Simulation summary

K2Sr(O2)2 (space group I-42d) was studied in DFT-r2SCAN, where its average volume per atom equals 18.1 Å3/atom.
ordered AgTe0.5Se1.5 (space group P6_3cm) was studied in r2SCAN+rVV10, where its average volume per atom equals 23.8 Å3/atom.
LaMg2Si2 (space group P4/mmm) was studied in DFT-r2SCAN, where its average volume per atom equals 21.7 Å3/atom.
LuC (space group Fm-3m) was studied in DFT-r2SCAN, where its average volume per atom equals 14.5 Å3/atom.
NaLi2Zn3P3 (space group R3m) was studied in DFT-r2SCAN, where its average volume per atom equals 17.4 Å3/atom.
Zr9Os8Cl2 (space group P-4m2) was studied in DFT-PBE, where its average volume per atom equals 19.3 Å3/atom.
LaTeI (space group Pnma) was studied in r2SCAN+D4, where its average volume per atom equals 39.0 Å3/atom.
Within DFT-PBE, RbNbCl6 (space group C2/c) is found to have an average volume per atom of 35.4 Å3/atom.
calcite-type VBO3 was studied in DFT-PBE, where its average volume per atom equals 9.1 Å3/atom. In the lab, VBO3 (R-3c) shows a volume of 8.64 Å³/atom (diffraction).
Within r2SCAN+rVV10, BaNi2GaGe (space group Pnma) is found to have an average volume per atom of 20.3 Å3/atom.
HfNF (space group R-3m) was studied in r2SCAN+rVV10, where its average volume per atom equals 11.4 Å3/atom.
Cr4GaB4 (space group Immm) was studied in DFT-PBE, where its average volume per atom equals 9.0 Å3/atom.
Cs2PdICl5 (space group I4mm) was studied in DFT-r2SCAN, where its average volume per atom equals 32.4 Å3/atom.
Within r2SCAN+rVV10, LiAlS2 (space group Pna21) is found to have an average volume per atom of 19.6 Å3/atom.
Within HSEsol, Sr2PBr (space group R-3m) is found to have an average volume per atom of 30.9 Å3/atom.
Within DFT-r2SCAN, Na4NH2(NH2) (space group Cm) is found to have an average volume per atom of 13.3 Å3/atom.
Sc3CoPd2Al3 (space group P-62m) was studied in DFT-r2SCAN, where its average volume per atom equals 16.8 Å3/atom.
Within DFT-r2SCAN, SrSi (space group Pnma) is found to have an average volume per atom of 27.6 Å3/atom. When SrSi (Cmcm) is measured, the volume is 27.64 Å³/atom (diffraction).
TiRuSi (space group P-62m) was studied in DFT-r2SCAN, where its average volume per atom equals 14.2 Å3/atom. In the lab, TiRuSi (Ima2) shows a volume of 14.16 Å³/atom (diffraction).
Cs2AgNiF6 (space group C2/m) was studied in r2SCAN+U, where its average volume per atom equals 17.2 Å3/atom.
Within DFT-r2SCAN, Cr(IO3)3 (space group P6_3) is found to have an average volume per atom of 14.7 Å3/atom.
Within DFT-r2SCAN, Na15Y3Cu2 (space group P4/mmm) is found to have an average volume per atom of 33.1 Å3/atom.
Within r2SCAN+rVV10, NaPbF3 (space group R3c) is found to have an average volume per atom of 15.3 Å3/atom.
YCo2B2 (space group I4/mmm) was studied in DFT-PBE, where its average volume per atom equals 11.9 Å3/atom. When it is measured, the volume is 11.84 Å³/atom (diffraction).